## CsDyCdSe3 in Cmcm
AM05 results
remark: 4f levels left out
computed bandgap: 2.13 eV
expt.: band gap = 2.57 eV (single crystal, (010) face)

## Cs2 Hg3 I8 in #8, structure from r2SCAN with the rVV10 vdW correction
PBEsol with ACBN0's U's results
computed bandgap: 2.53 eV

## B6 Sr1 in #221
B3LYP results
computed bandgap: 1.01 eV
expt.: band gap = 1.15 eV (cubic hexaboride, single crystal, ARPES)

## scheelite SrWO4 in I41/a
B3LYP results
computed bandgap: 6.36 eV

## Cs1 Te3 Tm1 Zn1 in #63, structure from r2SCAN with the rVV10 vdW correction
DD-r2SCANH results
remark: 4f levels left out
computed bandgap: 2.56 eV

## Mg3 Sb2 in #164, structure from r2SCAN with the rVV10 vdW correction
CAM-B3LYP results
computed bandgap: 2.86 eV
expt.: band gap = 0.82 eV (0 K)

## ordered GaSn₀.₅Ge₀.₅S₃ in #43, structure from r2SCAN with the rVV10 vdW correction
HSE06 with spin-orbit coupling results
computed bandgap: 2.19 eV

## As1 I3 in #148
SCAN results
remark: it relaxed far from the starting structure
computed bandgap: 2.30 eV
expt.: band gap = 2.54 eV (single crystal, linear extrapolation to 0 K)

## KH in Fm-3m
B3LYP results
computed bandgap: 4.99 eV

## Fe1 P1 S3 in #12, structure from r2SCAN with the rVV10 vdW correction
PBE0 results
computed bandgap: 3.39 eV

## Ag2 K1 S4 Sb1 in #121
r2SCAN0 results
computed bandgap: 2.50 eV

## AgTe in Pnma
hybrid DFT (HSE06) results
computed bandgap: 0.82 eV
expt.: band gap = 0.73 eV (orthorhombic)

## Cr1 F2 in #14
DFT (PBEsol) results
computed bandgap: 1.00 eV

## weissbergite (TlSbS2) in P-1
r2SCAN+rVV10, corrected for spin-orbit coupling results
computed bandgap: 1.45 eV
expt.: band gap = 1.42 eV (thermal gap, conductivity vs temperature)

## rutile MgF₂, r2SCAN-optimized structure
r2SCAN with spin-orbit coupling results
computed bandgap: 8.07 eV
expt.: optical gap = 11.8 eV (single crystal, approximate one-photon absorption edge)

## spinel MnFe₂O₄ in #227
r2SCANh results
computed bandgap: 1.11 eV
expt.: MnFe2O4 (Fd-3m): band gap = 1.5 eV (nanostructure, 6 nm, diffuse reflectance)

## zinc-blende BeSe in F-43m
DFT (PBEsol) results
computed bandgap: 2.46 eV
expt.: band gap = 4.0 eV

## LiMgVO4 in Cmcm
HSE06+D3 results
computed bandgap: 5.19 eV
expt.: band gap = 3.43 eV (powder, UV-Vis diffuse reflectance)

## Tl2CdSnSe4 in I-42m, on the r2SCAN+rVV10 structure
CAM-B3LYP results
computed bandgap: 3.49 eV
expt.: band gap = 1.39 eV (optical)

## chalcopyrite CdSiAs2 in I-42d
LAK results
computed bandgap: 1.17 eV
expt.: band gap = 1.55 eV

## Cl2 Cu1 O2 Sr2 in #139
HSEsol results
computed bandgap: 2.65 eV
expt.: optical gap = 2.0 eV (roughly, at the peak of the charge-transfer exciton, at an unstated temperature, from the optical absorption spectrum)

## orthopyroxene-type MnGeO₃
r2SCAN0 results
computed bandgap: 4.06 eV

## LiSrAl3N4 in P-1
DFT (r2SCAN) results
computed bandgap: 3.45 eV
expt.: optical gap = 4.7 eV

## palmierite-type Ba₃V₂O₈
B3LYP results
computed bandgap: 5.68 eV
expt.: band gap = 3.57 eV (powder, UV-vis diffuse reflectance)

## H1 I3 O9 Sr1 in #14
DFT (LDA) results
computed bandgap: 2.96 eV

## Eu3In2P4 in Pnnm
LAK results
computed bandgap: 0.00 eV
expt.: band gap = 0.45 eV (orthorhombic, 298 K)

## La4FeSb2S10 in Pbcm
r2SCAN0 results
computed bandgap: 3.11 eV
expt.: La4FeSb2S10 (phase not stated): optical gap = 1.0 eV

## zinc-blende GaP, r2SCAN-optimized structure
G0W0@r2SCAN, plus r2SCAN's shift by spin-orbit coupling results
computed bandgap: 2.39 eV
expt.: band gap = 2.27 eV (zincblende, 300 K)

## tetragonal TlSe in #140
B3LYP results
computed bandgap: 1.60 eV
expt.: band gap = 0.73 eV (tetragonal, single crystal, indirect, optical absorption)

## In1 P2 Se6 Tl1 in #2, structure from r2SCAN with the rVV10 vdW correction
G0W0@HSE06 results
computed bandgap: 2.65 eV

## calcite-type GaBO₃ in #167, r2SCAN-optimized structure
G0W0@r2SCAN results
computed bandgap: 7.27 eV

## Au1 Cd1 Cs1 S2 in #67
r2SCANh results
computed bandgap: 3.19 eV
expt.: Au1 Cd1 Cs1 S2 (phase not stated): band gap = 3.0 eV